Compound & Symmetry & Case & Method & Remark & Result & experimental value \\
\hline
Co4Pd5Ni & P2/m & - & GGA-PBEsol & - & ⟨d_NN⟩ (Pd site, 12-fold coordination) 2.617 Å & - \\
Cs4Ca4AsPSb2 & Ama2, No. 40 & - & GGA-PBEsol & - & total-energy difference E − E(ordered I4mm) -3.076 meV atom⁻¹ & - \\
CH4N2O & Pnma, No. 62 & - & HSE06+BSE & - & binding energy of the first direct exciton 2.688 eV; first bright exciton energy E_X 5.186 eV; index of refraction n at a wavelength of 589 nm accounting for electron-hole attraction 1.693 & - \\
In-Bi compound In4Bi & P-3m1, No. 164 & - & PET-OMAD-S (machine-learned potential) & - & cell volume per atom 26.9 Å3/atom & - \\
Nb3CrAl2B2 (niobium chromium aluminum boride) & P3m1, No. 156 & - & MS-B86bl & - & cell volume per atom 14.3 Å3/atom & - \\
La2O3 & Pnma & - & GGA-PBEsol & - & calculated E_gap 2.38 eV & La2O3 (P-3m1): band gap = 5.5 eV (optical edge) \\
CSe2 & P42/mnm & - & GLLB-SC & - & calculated E_gap 3.42 eV & - \\
NiWP2 (nickel tungsten phosphide) & P63/mmc, No. 194 & - & mBEEF & - & cell volume per atom 13.2 Å3/atom & - \\
Fe8Co4GaGe3 (iron cobalt gallium germanide) & P-43m, No. 215 & - & GGA-PBEsol & without LO-TO splitting & highest Γ-point phonon frequency 307 cm⁻¹ & - \\
Sc4BAs2 & I4/mmm, No. 139 & - & PET-OMAD-S (machine-learned potential) & - & G_Hill 51.11 GPa; Hill-averaged Young's modulus 127.3 GPa; elastic stiffness c11 185.6 GPa; elastic stiffness c12 13.06 GPa; elastic stiffness c13 36.17 GPa; elastic stiffness c33 213.8 GPa & - \\
C54H58Ge2 & P-1, No. 2 & - & DFT-LDA & - & reciprocal of the direction-averaged inverse hole effective mass 1.549 m0 & - \\
Ti-Ru compound Ti5Ru7 & P-3m1, No. 164 & - & GGA-PBEsol & - & formation enthalpy -0.26 eV atom⁻¹ & - \\
Hf5Mn4Fe & P4/mmm & - & GGA-PBEsol & - & bulk elastic modulus 171 GPa & - \\
W-Mo-Ni compound WMo2Ni2 & I4mm, No. 107 & uniaxially strained by -2.4% along [001], zero transverse strain & r²SCAN & - & DOS near E_F (about ±0.2 eV) 0.297 states/eV per atom; strain energy per atom 13.13 meV atom⁻¹; uniaxial stress (+ tensile, − compressive) -12.88 GPa & - \\
V2Pd3Pt3 & Pmmm & on the lattice of Nb2Pd3Pt3 & HSE & - & DOS near E_F (about ±0.2 eV) 0.585 states/eV per atom; spin polarization P close to the Fermi level 27.39 %; maximum atom-resolved spin moment 2.033 μB & - \\
Li5AgSe4 (lithium silver selenide) & C2/m, No. 12 & - & TM & doubtful: it includes the strain energy of another functional's geometry & formation enthalpy -0.82 eV atom⁻¹ & - \\
CoNiSn6 & R-3 & - & GGA-PBEsol & - & mass density 7.766 g cm⁻³; mean nearest-neighbour distance 2.494 Å; length of lattice vector a 5.946 Å; lattice parameter c 17.39 Å; ⟨d_NN⟩ (Ni site, 6-fold coordination) 2.521 Å & - \\
Ag2MnSiSSe3 & Cm, No. 8 & - & HSE & doubtful & reciprocal of the direction-averaged inverse hole effective mass 0.395 m0 & - \\
C4H3N3 & Pc & - & HSE06+D3(BJ) & without LO-TO splitting & highest Γ-point phonon frequency 3299 cm⁻¹ & - \\
Cs2TlAlCl6 (cesium thallium aluminum chloride) & Fm-3m, No. 225 & biaxial ε_∥ = +1.5%, (111) plane & TASK & doubtful & CBM effective mass 0.49 m0 & - \\
MgSn3O4 (magnesium tin oxide) & P4mm, No. 99 & - & rev-vdW-DF2 & doubtful: the cell is unstable against strain in DFT & elastic stiffness c11 100.7 GPa; elastic stiffness c12 75.82 GPa; elastic stiffness c13 10.78 GPa; elastic stiffness c33 18.78 GPa; elastic stiffness c44 -7.21 GPa & - \\
NaBrF2 & R-3m & -3.6% biaxial strain in the (0001) plane, other dimensions held & HSE & - & calculated E_gap 3.00 eV & - \\
BaSnHf2O6 (barium tin hafnium oxide) & Fm-3m, No. 225 & - & GGA-PBEsol & - & reciprocal of the direction-averaged inverse hole effective mass 0.869 m0 & - \\
TiSnS2Se2 & P-3m1, No. 164 & - & rVV10 & - & elastic stiffness c44 6.60 GPa; Voigt-Reuss-Hill Poisson ratio ν_VRH 0.291 & - \\
Hf2Zr2N3 & R3m & +1.6% uniaxial strain along [0001], other dimensions held & r²SCAN & - & mean nearest-neighbour distance 2.268 Å; d_min(N–first shell) 2.228 Å; longest N bond length in the first coordination shell 2.314 Å & - \\
Be2Ag4SiGeTe8 & Amm2, No. 38 & - & r²SCAN & - & formation enthalpy -0.14 eV atom⁻¹ & - \\
La-Y-Co-In compound LaY3Co2In2 & Cm, No. 8 & biaxial ε_∥ = -1%, (001) plane & GGA-PBEsol & - & DOS near E_F (about ±0.2 eV) 0.780 states/eV per atom; strain energy per atom 1.572 meV atom⁻¹; mean in-plane stress (negative in compression) -0.997 GPa & - \\
LaGeBi2 & P4/mmm, No. 123 & - & RPA@r2SCAN & - & formation enthalpy -0.42 eV atom⁻¹ & - \\
MoP (molybdenum phosphide) & P-6m2, No. 187 & biaxial ε_∥ = -1%, (11-20) plane & PBEsol+SOC & - & DOS near E_F (about ±0.2 eV) 0.390 states/eV per atom; average band velocity magnitude at E_F 6.211 10⁵ m/s; strain energy per atom 4.322 meV atom⁻¹; mean in-plane stress (negative in compression) -4.924 GPa & - \\
C10H6N4O4 & Fmmm, No. 69 & - & r2SCAN+D3(BJ) & doubtful & CBM effective mass 1.49 m0 & - \\
FeGeAl & I4mm, No. 107 & - & WC & - & total magnetic moment per atom 0.33 Bohr magnetons per atom & - \\
CH6BF4N3 & R3m, No. 160 & 2 GPa & DFT-LDA & - & reciprocal of the direction-averaged inverse hole effective mass 3.145 m0 & - \\